Simulation summary

crystal  space group  system  theory  remark  result  measured
NbHf2CN2  I4mm  -  MACE-MPA-0 (machine-learned potential)  -  bulk modulus B0 284 GPa  -
SnSi2Ge3  Cc  (001) biaxial strain, ε = +1.5%  r²SCAN  -  maximum first-shell Sn–neighbour separation r_max 2.658 Å; lattice strain Δd/d0 of the (001) planes -0.542 %  -
2H-AlN  -  -  GGA-PBEsol  -  longitudinal wave speed cL in a polycrystal 10.55 km s⁻¹; transverse sound velocity vt of the polycrystalline aggregate 6.069 km s⁻¹; Debye characteristic temperature from elastic data 917.5 K  longitudinal speed of sound = 10127 m/s (wurtzite), transverse speed of sound = 6333 m/s (wurtzite), Debye temperature = 950 K
C  -  sheet, -2% uniaxial strain in its plane, at right angles to a shortest lattice vector  PET-OMAD-S (machine-learned potential)  -  energy relative to the unstrained structure 11.16 meV per atom; in-plane uniaxial stress (+ tensile, − compressive) -6.885 N/m  -
ordered MgS0.6Se0.4  R3m  -  r²SCAN  -  hole effective mass (harmonic mean over directions) 0.794 mₑ  -
ordered Sn0.3Si0.7  R3m  (0001) biaxial strain, ε = -2.4%  GFN1-xTB (tight binding)  -  volume 24.0 Å^3/atom  -
WNbS3Se  P3m1  (0001) biaxial strain, ε = -1.2%  GFN1-xTB (tight binding)  -  volume 16.7 Å^3/atom  -
MnBaS3  P6_3/mmc  -  MACE-MPA-0 (machine-learned potential)  -  arithmetic mean of the Voigt and Reuss shear moduli 9.78 GPa; Hill-averaged Young's modulus 27.39 GPa; isotropic Poisson ratio (VRH) 0.401  -
FeCsSe2  Immm  ferromagnetic (001) planes stacked antiferromagnetically  GGA-PBE  -  max. atomic spin moment ms 2.445 Bohr magnetons; E − EFM (reference started ferromagnetic) 17.90 meV per Fe atom  -
ordered Ba0.5Sr0.5Zr0.5Ti0.5O3  P4_2/m  -  GGA-PBE  doubtful: it includes the strain energy of another functional's geometry  configurational energy (I-4 ordering taken as zero) -1.898 meV per atom  -
chalcopyrite GaCuSe2  -  -  GGA-PBEsol  -  volume 21.7 Å^3/atom  volume = 21.76 Å³/atom (293 K, diffraction)
PtRhO4  Cmmm  uniaxially strained by -0.75% along [010]  MACE-MPA-0 (machine-learned potential)  -  volume 11.1 Å^3/atom  -